Calculated properties

According to DFT-PBE, a freestanding sheet of As4P3Br3 (+1.2% uniaxial strain along a shortest lattice vector) has an in-plane transverse strain of -0.035 %.

According to DFT (LDA), ordered Bi2Se0.5S0.5 (space group P3m1) has a volume of 28.7 Å^3/atom.

At the PET-OMAD-S (machine-learned potential) level, InGaAlAs3 (space group Imm2) shows a lowest optical-branch frequency at the BZ center (negative for an imaginary mode) of 53.85 1/cm.

At the DFT-PBE level, SrPbNb2O6 (space group P4/mmm) (-1% uniaxial strain along [001]) shows an average lateral strain of 0.258 %.

According to RPBE, NbAs2 (space group I4/mmm) (on the lattice of NbSi2) has a calculated band gap of 0.00 eV. Experiment gives unstrained NbAs2 (C2/m) a band gap of 0 eV (a metal, no gap).

At the DFT-PBE level, SnSe2O6 (space group Pa-3) shows a volume of 16.3 Å^3/atom.

At the DFT-PBEsol level, ordered Cd0.2Zn0.8Se (space group I-4m2) shows an electron effective mass m* of 0.08 m0.

At the DFT-PBE level, CoPbSn2 (space group Cmce) shows a net magnetic moment μ of 0.00 μB per atom.

At the SevenNet-0 (machine-learned potential) level, HfZr2TiO8 (space group I-4) shows a formation energy per atom of -3.33 eV atom⁻¹.

According to PET-OMat-S (machine-learned potential), InGa3Sb2As2 (space group Amm2) has an isotropic shear modulus μ (Hill approximation) of 27.76 GPa and a modulus of elasticity (Hill average) of 69.72 GPa.

At the CHGNet 0.3.0+D3(BJ) (machine-learned potential) level, Rb2AgSbCl6 (space group Fm-3m) shows a volume of 29.3 Å^3/atom.

At the DFT-PBEsol level, a sheet of MgSc2Se4 shows a unit cell dimension a of 4.089 angstrom, a mean nearest-neighbour distance of 2.536 angstrom and a distance between the outermost atomic planes of 9.821 angstrom.

According to DFT-PBEsol, Li2MnSiO4 (space group Fmm2) (+0.5% biaxial strain in the (100) plane) has a unit cell dimension a of 6.216 angstrom, a unit cell dimension b of 6.279 angstrom, a lattice constant c of 8.542 angstrom, a crystallographic density D_x of 3.205 g cm⁻³, a mean nearest-neighbour distance of 1.777 angstrom and a shortest O–neighbor distance in the first coordination shell of 1.653 angstrom.

At the DFT-PBE level, SnGeSi2O8 (space group P3m1) shows a harmonic mean of the directional hole effective masses of 1.998 m0.

At the AM05 level, MnAu2 (space group I4/mmm) (+1.5% biaxial strain in the (001) plane) shows a calculated band gap of 0.00 eV.

According to DFT-PBE, ordered Mg0.5Zn0.5O (space group P3m1) (-0.8% uniaxial strain along [0001]) has a lowest optical-branch frequency at the BZ center (negative for an imaginary mode) of 130.9 1/cm and an average ε_∞ of 3.765.

According to DFT-PBEsol, Nb3Mo3Co7 (space group R3m) has a density of states within about 0.4 eV of the Fermi energy of 1.172 states/eV per atom.

According to MACE-MPA-0 (machine-learned potential), CoZnTe2 (space group R3m) (+3% uniaxial strain along [1-100]) has a volume of 26.9 Å^3/atom.

According to DFT-PBE, PtPdNi2Si4 (space group Pm) (+0.75% uniaxial strain along [010]) has a density of states within about 0.2 eV of the Fermi energy of 0.268 states/eV per atom, a strain energy per atom of 0.284 meV atom⁻¹ and a σ_uniaxial (tensile > 0) of 0.816 GPa.

According to DFT-PBE, TiNbGe2 (space group Amm2) has a density of states at the Fermi energy of 0.466 states/eV per atom and an average electron speed at the Fermi level of 5.477 10⁵ m/s.

At the PET-OMAD-S (machine-learned potential) level, ordered Sn0.5Si0.5O2 (space group Cmmm) (remark: without LO-TO splitting) shows a highest Γ-point phonon frequency of 822 1/cm.

According to DFT-PBEsol, alpha-Ti (at 4 GPa) has a change in cell volume of -3.139 %.

At the rev-vdW-DF2 level, ordered W0.25Mo0.75Te2 (space group Imm2) (+0.5% uniaxial strain along [001]) shows a strain energy per atom of 0.216 meV atom⁻¹ and a σ_uniaxial (tensile > 0) of 0.591 GPa.

According to PBE+U, Rb2Co3O4 (space group C2/c) has a largest single-site spin moment (m_max) of 2.620 μB.